AlBP₂ (P3m1, #156), +0.5% isotropic strain within the (112̄0) plane / DFT (PBEsol) / isotropic aggregate VP: 8.772 km/s / vt (polycrystal): 5.248 km/s / elastic-constant Debye temperature TD: 687.9 K
Al₃P₂Sb (P3m1, #156) / DFT (PBEsol) / Voigt–Reuss–Hill shear modulus: 37.20 GPa / modulus of elasticity (Hill average): 95.07 GPa / elastic modulus C11: 126.0 GPa / elastic modulus C12: 45.33 GPa / elastic modulus C13: 39.18 GPa / elastic modulus C33: 143.0 GPa
AgHF2 (R-3m) / DFT (PBE) / atomic volume: 15 Å³ per atom
HfNiSi (F4̄3m, #216), at 2 GPa / r2SCAN meta-GGA / calculated bandgap energy: 0.9 eV
cubic perovskite CsCaF3 (Pm-3m), at 4 GPa / DFT (PBEsol) / lowest optical phonon frequency at Γ (imaginary shown as negative): 103.4 cm^-1 / direction-averaged lattice contribution to the thermal conductivity at 300 K: 2.720 W/m·K / average lattice thermal conductivity of the isotopically pure crystal at 300 K: 2.731 W/m·K
O3-NaScO2 (R-3m), -1% biaxial strain in the (0001) plane / DFT (PBEsol) / atomic volume: 11 Å³ per atom [experimental value: unstrained NaScO2 (R-3m): volume 11.77 Å³/atom (diffraction)]
rock-salt SrO (Fm3̄m, #225) / DFT (PBEsol) / a: 5.123 angstrom / mass per unit volume: 5.120 g/cm^3 / average nearest-neighbor distance: 2.561 angstrom / average distance between Sr and its 6 nearest neighbours: 2.561 angstrom [experimental value: a = 5.156 Å (cubic), density 4.9 g/cm³]
Si₂GeSn (Pmm2, #25), +2.25% isotropic strain within the (001) plane / r2SCAN meta-GGA / energy relative to the unstrained structure: 9.490 meV per atom / average in-plane stress (tensile positive): 2.782 GPa
rock-salt VC (Fm-3m) / DFT (PBEsol) / elastic modulus C44: 195.4 GPa / Hill-averaged Poisson ratio: 0.221 / isotropic aggregate VP: 10.27 km/s / vt (polycrystal): 6.147 km/s / elastic-constant Debye temperature TD: 983.2 K [experimental value: Poisson's ratio 0.22 (298 K)]
Li₂PdIn (F4̄3m, #216) / rev-vdW-DF2 / N(E) within ~0.2 eV of EF: 0.378 states/eV per atom / average vF: 8.750 10⁵ m/s
CaNiBN (P4/nmm, #129) / r2SCAN meta-GGA / calculated bandgap energy: 0.0 eV
Na₄H₃I (Pm3̄m, #221) / DFT (PBE) (remark: doubtful: the cell and its end members may not have kept one structure) / formation energy referenced to the Fm3̄m phases of NaI and NaH: 214.9 meV per atom
B2 CsBr, at 4 GPa / GW (G₀W₀@PBE) / calculated bandgap energy: 6.5 eV [experimental value: CsBr (Pm-3m) at ambient pressure: band gap 7.3 eV]
CdZnTe₂ (P3m1, #156) / DFT-LDA / harmonic mean of the directional hole effective masses: 0.183 m_e
In2AsN (P-4m2) / PET-OMAD-S (machine-learned potential) / vt (polycrystal): 2.303 km/s / elastic-constant Debye temperature TD: 277.4 K
ScAlN₂ (P4/mmm, #123), ε = -1.5% along [110], all other strain components zero / DFT (PBE) / harmonic mean of the directional hole effective masses: 0.282 m_e / energy relative to the unstrained structure: 3.086 meV per atom / longitudinal stress in uniaxial tension (+) or compression (−): -6.384 GPa
rock-salt YSb (Fm-3m) / PET-OMat-S (machine-learned potential) (remark: without LO-TO splitting) / highest optical phonon frequency at Γ: 152 cm^-1
RbNa₃Br₄ (Pm3̄m, #221) / PBE+D4 / conduction-band effective mass: 0.35 m_e
Al₂SbP (R3̄m, #166) / PET-OMAD-S (machine-learned potential) / Voigt–Reuss–Hill shear modulus: 34.90 GPa / modulus of elasticity (Hill average): 91.36 GPa / elastic modulus C11: 129.2 GPa / elastic modulus C12: 54.62 GPa / elastic modulus C13: 57.64 GPa / elastic modulus C33: 119.9 GPa
Sc2Si (P63/mmc) / r2SCAN meta-GGA / heat of formation: -0.6 eV atom⁻¹
C (Fd-3m) / RPBE / atomic volume: 6 Å³ per atom [experimental value: volume 5.67 Å³/atom (293 K, diffraction)]
MgNi₂Sn (Fm3̄m, #225) / DFT-LDA / atomic volume: 14 Å³ per atom [experimental value: volume 14.17 Å³/atom (diffraction)]
NaLi₃Cl₄ (Pm3̄m, #221) / DFT (PBEsol) / atomic volume: 18 Å³ per atom
cubic ReO₃ / DFT (PBEsol) (remark: doubtful) / N(E) within ~0.2 eV of EF: 0.217 states/eV per atom